Sb2OS2 (space group #36), (100) surface plane, 3.9 Å film
functional: HSE06
remark: doubtful: the cells may differ in a second way, such as a distortion that only some of them made, so their differences needn't come from the stated change
computed smallest direct gap: 2.296 eV

MgBeSe2 (space group #122), (110) surface plane, 8.0 Å film
functional: HSE06
computed smallest direct gap: 4.088 eV

ordered In0.2Ga0.8P (space group #119), (100) surface plane, 5.9 Å film
functional: PBEsol
computed smallest direct gap: 0.693 eV

In2Ga4Te3Se3 (space group #8)
functional: HSE06+D3(BJ)
computed smallest direct gap: 1.574 eV

ordered Mg0.5Cd0.5Se0.5Te0.5 (space group #160), (11-20) surface plane, 4.4 Å film
functional: r2SCAN+D3(BJ)-ATM
computed smallest direct gap: 2.977 eV

K2LiInAs2 (space group #64), (110) surface plane, 14.8 Å film
functional: HSE12s
computed smallest direct gap: 1.307 eV

SrIn2I4 (space group C2/m)
functional: WC
computed smallest direct gap: 2.514 eV

Ga2AlN3 (space group C2221), (110) surface, 8.5 Å film
functional: r2SCAN+D3(BJ)-ATM+SOC
computed smallest direct gap: 0.242 eV
lab value: Ga2AlN3 (alloy, P63mc): band gap = 4.09 eV (film, photoluminescence peak)

Cs2TeCl4Br2 (space group I4/mmm)
functional: PBEsol+D3(BJ)
computed smallest direct gap: 2.604 eV

ordered In0.6Al0.4P0.6Sb0.4 (space group #160)
functional: HSE06
computed smallest direct gap: 0.308 eV

Pb2SnS3, (100) thin film, about 8 Å thick ({110} on the underlying cubic axes), with Zn for the outermost Pb
functional: rVV10
computed smallest direct gap: 0.667 eV

ScAgTe2O8 (space group #65), (010) surface plane, 3.6 Å film
functional: HSEsol
computed smallest direct gap: 1.292 eV

OsBiSe (space group P21/c)
functional: HISS
computed smallest direct gap: 1.794 eV

ordered Mg0.4Cd0.6S0.2Te0.8 (space group #160)
functional: HSE06
computed smallest direct gap: 1.758 eV

AlOCl (space group Pca21), sheet, 1 layer
functional: HSE12s
computed smallest direct gap: 6.035 eV

TlF (space group Pbcm), sheet, 1 layer
functional: rev-vdW-DF2
computed smallest direct gap: 3.601 eV